| Compound | Symmetry | Case | experiment | Theory | Remark | Result |
|---|---|---|---|---|---|---|
| monoclinic CoIrPt2Cu2 | C2/m, #12 | - | - | GGA-PBEsol | - | net magnetic moment 0.42 μB per atom |
| tetragonal cobalt thiogallate | I-4, #82 | spin spiral with a rotation angle of 120° | - | PBEsol+U | - | net magnetic moment 0.00 μB per atom |
| Y2Ga2Se | R-3m | +3% biaxial strain in the (0001) plane | - | HSE | - | density of states within about 0.2 eV of the Fermi level 0.195 states/eV per atom |
| monoclinic ReW2S6 | Cm, #8 | - | - | r2SCAN+D3(BJ) | - | mean distance from the Re site to its 6 nearest neighbours 2.389 Å |
| TiSnTaS6 | R3 | - | - | rVV10 | without LO-TO splitting | highest zone-center phonon frequency 358 cm⁻¹ |
| Mg6Rh2Pt | P-3m1 | +1% biaxial strain in the (0001) plane | - | r²SCAN | - | lattice constant a 4.551 Å; lattice constant c 8.445 Å; density 5.992 g/cm³; mean distance to the nearest neighbour 2.659 Å; shortest distance from Pt to its first shell of neighbours 2.542 Å; longest distance from Pt to its first shell of neighbours 2.739 Å |
| Sn3S4Se2 | - | sheet | - | HSE06@PBE | - | ionization potential 6.61 eV |
| Hf3Se4Te2 | C2/m | - | - | rMGGAC | - | calculated band gap 0.44 eV |
| tetragonal Hf8FeCoZn2 | I4/mmm, #139 | - | - | HSE | - | density of states within about 0.4 eV of the Fermi level 0.538 states/eV per atom; spin polarisation near the Fermi level -10.40 %; largest spin moment on one atom 1.825 μB |
| monoclinic C2H6Hg2O6Te2 | C2/c, #15 | 6 GPa | - | DD-RSH-CAM | - | calculated band gap 3.55 eV |
| trigonal In2Al4As5Sb | P3m1, #156 | (0001) plane strained biaxially by +1% | - | HSE | - | mean electron effective mass 0.11 electron masses |
| K2ScRuO6 | Fm-3m | - | - | MS0 | - | formation energy -1.90 eV per atom |
| Hf3Pt2NiSi3 | Imm2 | - | - | SCAN | - | mean electron effective mass 0.93 electron masses |
| monoclinic V5Te8 | C2/m, #12 | - | - | HSE | - | largest spin moment on one atom 2.070 μB |
| rhombohedral TaNb2W4Mo | R-3m, #166 | - | - | MACE-MPA-0 (machine-learned potential) | - | elastic constant C44 132.1 GPa; Poisson's ratio (Hill average) 0.342; longitudinal speed of sound in a polycrystal 5.442 km/s; transverse speed of sound in a polycrystal 2.664 km/s; elastic Debye temperature 348.1 K |
| cubic MgTaCo2 | Fm-3m, #225 | at the lattice parameters of MgTaRu2 | - | GGA-PBEsol | - | net magnetic moment 0.25 μB per atom |
| tetragonal Ba5Hf4O13 | I4/mmm, #139 | - | - | MACE-MPA-0 (machine-learned potential) | - | lowest optical phonon at the zone centre (negative if imaginary) 42.51 cm⁻¹ |
| orthorhombic strontium orthostannate | Cmce, #64 | - | - | PBEsol+D3(BJ) | - | volume 14.7 Å³ per atom |
| rocksalt barium sulfide | - | - | volume 32.58 Å³/atom (diffraction) | GGA-PBEsol | - | volume 31.9 Å³ per atom |
| hexagonal Ba3RhC3N3 | P63/m, #176 | ε_[11-20] = +1.6%, uniaxial | - | HSE | - | calculated band gap 0.99 eV |
| rhombohedral ZrNb3O6 | R-3, #148 | - | - | r²SCAN | doubtful | mean electron effective mass 2.44 electron masses |
| cubic KTO | - | - | band gap 3.5 eV (perovskite, approximate) | HSE | - | calculated band gap 3.51 eV |
| monoclinic MgSbTe2I | C2/m, #12 | - | - | r²SCAN | - | bulk modulus 23 GPa |
| orthorhombic Zr3Hf2TiGe2P | Ama2, #40 | - | - | MACE-MPA-0 (machine-learned potential) | - | formation energy -0.85 eV per atom |